DFT results

When trigonal Al2CuNdLa2O9 [#165] is calculated with r2SCAN (remark: 4f moments left out), the site magnetic moment (max.) is 1.04 Bohr magnetons, the magnetization is 0.00 T and the energy of the lowest non-ferromagnetic order relative to the ferromagnetic state is -6 meV per magnetic atom.

When MoO3 [C2/c] is calculated with r2SCAN, the formation enthalpy is -2.04 eV/atom. Experimentally, MoO3 (Pnma) has a formation enthalpy of -745.3 kJ/mol (298 K, Kubaschewski thermochemical tables).

When the (0001) surface of rhombohedral LaTlS2 [#166] is calculated with r2SCAN+rVV10 (remark: may be polar), the surface energy γ is 0.86 J/m2.

We ran r2SCAN+rVV10 on orthorhombic Ac7BaSb5Te2Se [#47] and found that its theoretical density is 7.29 g cm⁻³, its E_hull (compound itself excluded from the hull) is 18 meV atom⁻¹, its cohesive energy (E_coh) is 4.88 eV/atom and its DOS at the Fermi level is 0.27 per eV per atom.

When Rh4GeSbAs2 [Pm] is calculated with r2SCAN+rVV10, the modulus of rigidity is 70 GPa and the modulus of elasticity in tension is 185 GPa.

When trigonal CuYSe2 [#156] is calculated with DD-r2SCANH with spin-orbit coupling, the lowest direct band-to-band transition energy minus band gap in DD-r2SCANH is 0.51 eV.

We ran the study of adsorption in HSE06+D4 (starting from r2SCAN's structures) on the (001) surface of BaAl2ZrO6 [P-1] and found that its adsorption energy of fluorine from HSE06 with the D4 dispersion correction is 2.33 eV.

We ran r2SCAN on the (001) surface of Ta8Cu7Hg2 [I4/mmm] (remark: on (001), next to Hg) and found that its H2 dissociation barrier starting from the gas-phase molecule at the r2SCAN level is 1.21 eV, its E_TS for H2 dissociation in r2SCAN is 1.21 eV and its E_ads(dissociated H2, adjacent fragments, r2SCAN) is 0.50 eV.

When monoclinic Ti4Hf2GaBiO16 [#3] is calculated with G₀W₀@r2SCAN (with r2SCAN's spin-orbit coupling added), the smallest direct bandgap in single-shot GW (G₀W₀) with spin–orbit effects is 3.46 eV and the theoretical E_g,dir − E_g (G0W0+SOC) is 0.16 eV.

When Cu(i) in orthorhombic AlSi4C4N [#36] is calculated with r2SCAN, against HSE06's band edges, the position of the defect's donor level below E_CBM is 0.33 eV and the ionization energy of the deepest defect level, measured from the nearer band edge is 0.33 eV.

We ran HSE06 on rhombohedral barium hexafluorostannate (BaSnF6) [#148] and found that its theoretical band gap is 7.84 eV.

When cubic Ba4NaB3N6 [#229] is calculated with PBEsol, the weighted surface energy of the Wulff shape is 0.70 J/m2, the area fraction of the dominant facet family in the Wulff shape is 91 %, the degree of flatness of the equilibrium particle shape is 1, the elongation ratio of the Wulff shape is 1, the particle sphericity from the Wulff construction is 0.96 and the formation energy E_f of 5 nm NPs is -0.946 eV/atom.